DFT results

ordered Zr0.5Ti0.5Te2 in P2/m, (100) in-plane biaxial strain of -2.4% | r2SCAN+D3(BJ) | cell parameter a 6.711 Å | unit-cell parameter b 3.794 Å | cell length c 6.576 Å | theoretical density 6.442 g/cm3 | mean nearest-neighbor separation 2.791 Å | minimum first-shell distance around Zr 2.851 Å [observed: Zr0.5Ti0.5Te2 (P2/m): c = 6.55 Å (X-ray diffraction, on the paper's own axes)]